Simulation summary

Formula; Space group; System; Functional; Remark; Result; experiment
Au5Cu3; P4/mmm; -; r2SCAN+D3(BJ); -; DOS within ~0.2 eV of E_F 0.286 states/eV per atom; -
Y2LaCu; P4mm; -; PBEsol; -; "directionally averaged resistivity–mean free path product 11.38 10⁻¹⁶ Ω m²; basal-plane resistivity scaling figure of merit (ρ_0λ) 9.476 10⁻¹⁶ Ω m²; c-axis resistivity–mean free path product 19.00 10⁻¹⁶ Ω m²; polycrystalline Poisson's ratio ν (Hill average) 0.299; aggregate compressional wave velocity V_P 3.583 km/s; polycrystalline transverse sound velocity 1.918 km/s"; -
CdZnSSe; P3m1; -2.4% (0001) biaxial strain; PBEsol; -; wavenumber of the lowest-lying optical phonon at the Brillouin zone centre (negative if imaginary) 25.34 1/cm; -
LaFe2Ge2; I4/mmm; +0.8% [100] uniaxial strain; HSE06; -; wavenumber of the lowest-lying optical phonon at the Brillouin zone centre (negative if imaginary) 104.5 1/cm; -
VCo; Pm-3m; -; PBEsol; -; formation enthalpy -0.08 eV per atom; -
CrB-type scandium monosilicide; -; -3% [010] uniaxial strain; GAM; -; cell volume per atom 16.4 Å³ per atom; -
Cd5S4Se; R3m; -; HSE06; -; calculated bandgap 1.68 eV; -
Cs2Al2As2S; C2/m; -; HSE06; -; "minimum first-shell coordination distance d_min of As 2.506 Å; maximum first-shell bond length around arsenic 2.507 Å"; -
ZnCdHgO3; P1; -; MACE-MPA-0+D3(BJ) (machine-learned potential); -; cell volume per atom 15.4 Å³ per atom; -
Ca2SnO4 (calcium orthostannate); Pbam; under biaxial strain of +3% in the (001) plane, other dimensions fixed; r²SCAN; -; "ΔE vs. the undeformed cell 21.14 meV atom⁻¹; average in-plane normal stress (+ tensile, − compressive) 8.059 GPa"; -
LaTiPt2Zn; I-4m2; under biaxial strain of +2.25% in the (100) plane, other dimensions fixed; HSE06; -; "DOS within ~0.2 eV of E_F 0.741 states/eV per atom; ΔE vs. the undeformed cell 15.39 meV atom⁻¹; average in-plane normal stress (+ tensile, − compressive) 5.242 GPa"; -
HfAl2Si; I4/mmm; -; HSE06; -; "DOS within ~0.2 eV of E_F 0.314 states/eV per atom; Fermi-surface average of v_F 6.884 10⁵ m/s"; -
PdNiCuIn; I-4m2; -; LDA; -; "DOS within ~0.2 eV of E_F 0.310 states/eV per atom; Fermi-surface average of v_F 8.138 10⁵ m/s"; -
HfWRuC; P-6m2; using the TiWRuC cell parameters; r²SCAN; -; ρ(300 K) 21.8 micro-ohm cm; -
GaAlP2; P-4m2; -0.5% (001) biaxial strain; r²SCAN; -; "wavenumber of the lowest-lying optical phonon at the Brillouin zone centre (negative if imaginary) 130.1 1/cm; mean κ_lat (T = 300 K) 54.71 W/(m K); lattice thermal conductivity perpendicular to the c axis at room temperature 58.26 W/(m K); c-axis lattice thermal conductivity at room temperature 47.61 W/(m K); orientation-averaged phonon thermal conductivity at room temperature for isotopically pure material 56.37 W/(m K)"; -
PtS; P42/mmc; -0.5% uniaxial strain along [100]; GFN1-xTB (tight binding); without LO-TO splitting; ω_max(Γ) 370 1/cm; -
CaTlO6I; P312; -; GAM; without LO-TO splitting; ω_max(Γ) 670 1/cm; -
LaCuZnAl2; I-4m2; -; SOGGA; -; DOS within ~0.2 eV of E_F 0.437 states/eV per atom; -
HfMoN; P4/nmm; -; SG4; -; "DOS within ~0.2 eV of E_F 0.400 states/eV per atom; arithmetic mean of the Voigt and Reuss shear moduli 159.2 GPa; Young's modulus (Voigt–Reuss–Hill average) 401.0 GPa; C11 507.0 GPa; C12 164.3 GPa; C13 159.5 GPa"; -
HgGaAlS3Se; P1; -1% (010) biaxial strain; r²SCAN; -; "lattice parameter a 5.566 Å; cell length b 5.726 Å; unit cell dimension c 6.413 Å; density ρ 4.799 g/cm³; mean nearest-neighbor separation 2.324 Å; minimum first-shell coordination distance d_min of Hg 2.559 Å"; -
Y2TiNbGe2; P-4m2; -; HSE06; -; "DOS within ~0.2 eV of E_F 0.433 states/eV per atom; spin polarization P close to the Fermi level 44.38 %; arithmetic mean of the Voigt and Reuss shear moduli 62.51 GPa; Young's modulus (Voigt–Reuss–Hill average) 155.8 GPa; C11 169.9 GPa; C12 94.69 GPa"; -
Cu2SnS3 (dicopper tin trisulfide); Imm2; under an applied pressure of 12 GPa; HSE03; -; cell volume per atom 17.9 Å³ per atom; Cu2SnS3 (Cc) at ambient pressure: volume = 20.06 Å³/atom (293 K, diffraction)
Ta2CrFe; Fm-3m; +2% (001) biaxial strain; LDA; -; "DOS within ~0.2 eV of E_F 0.578 states/eV per atom; Fermi-surface average of v_F 2.794 10⁵ m/s; ΔE vs. the undeformed cell 17.91 meV atom⁻¹; average in-plane normal stress (+ tensile, − compressive) 10.26 GPa"; -
CuHgAl4; P4/mmm; -; PBEsol; -; "DOS within ~0.4 eV of E_F 0.308 states/eV per atom; maximum zone-centre phonon frequency ω_max of the modelled cell 333.5 1/cm"; -
Cd2Zn2S3Se; Amm2; -; PBEsol; without LO-TO splitting; ω_max(Γ) 304 1/cm; -
CdGeAsSb; Cc; +1% (100) biaxial strain; PBE0-1/3; -; cell volume per atom 28.2 Å³ per atom; -
Cs3LuBrCl5; P1; -; HLE17; -; calculated bandgap 6.29 eV; -
CaPb3Se4; Cmmm; -; PET-MAD-S 1.6 (machine-learned potential); -; wavenumber of the lowest-lying optical phonon at the Brillouin zone centre (negative if imaginary) 37.78 1/cm; -
YAuO2; R-3m; -; HSE06; -; "density ρ 8.019 g/cm³; lattice parameter a 3.552 Å"; -
CrReNi8; P4/m; -; r²SCAN; -; wavenumber of the lowest-lying optical phonon at the Brillouin zone centre (negative if imaginary) 153.4 1/cm; -
AuAlTe2; I-42d; -; B3LYP; -; calculated bandgap 1.24 eV; -
TaAu; Cmme; under an applied pressure of 10 GPa; r²SCAN; without LO-TO splitting; ω_max(Γ) 201 1/cm; -